First-principles data

HfTiB4 [P6/mmm] by DFT-LDA → density of states within about 0.4 eV of the Fermi energy 0.130 states/eV per atom
(100) AsSiTa surface [P4/nmm], film 8.8 angstroms in thickness by DFT (PBE) → density of states within about 0.2 eV of the Fermi energy 0.504 states/eV per atom
Na5C3N6 [Im-3m], P substituting for C, 1 in 6 by DFT (PBE) → substitution energy 1.12 eV
AlB2-type titanium diboride, neutral O in an interstitial position (O_i), 24-atom host supercell by DFT (PBE) → density of states within about 0.4 eV of the Fermi energy 0.187 states/eV per atom
ordered AlSb0.75As0.25 [P-43m] by LAK → bulk modulus K 56 GPa
(11-20) CoPd surface [P-6m2], film 7.9 angstroms in thickness by DFT (PBEsol) → surface formation energy 2.10 J/m^2
Mo2NbW2 [I4mm] by DFT-LDA → density of states within about 0.4 eV of the Fermi energy 0.458 states/eV per atom
Co2Fe3Pt [P2/m], substitutional Ni impurity at the Co site (Ni_Co) (14-fold site), dopant: Ni, 25% by DFT (PBE) → unit-cell edge length a 6.342 Å, b lattice parameter 2.739 Å, unit cell dimension c 8.616 Å, mean dopant-site bond length (CN = 14) 2.697 Å, volumetric strain based on volume per atom -0.689 %
Al4MoTi [Amm2], biaxially strained by -1% in the ordered crystal's own (010) plane by DFT (PBEsol) → unit-cell edge length a 3.913 Å, b lattice parameter 3.884 Å, unit cell dimension c 11.88 Å
gallium(III) phosphide (GaP), (110) slab, film 5.8 angstroms in thickness by CHGNet 0.3.0+D3(BJ) (machine-learned potential) → surface formation energy 0.73 J/m^2 [experiment: surface energy 1.5 J/m² (single crystal, (110) face, indentation bend fracture)]
rhombohedral antimony triselenide, two-dimensional (2D) nanosheet, 2L by PBE+D3(BJ) → mean nearest-neighbour distance 2.829 Å, distance between the outermost atomic planes 16.28 Å, average layer spacing d_avg 9.412 Å
GdBi2O4I [P4/mmm] by DFT (PBEsol) → atomic volume 18.2 Å³ per atom [experiment: volume 18.45 Å³/atom (diffraction)]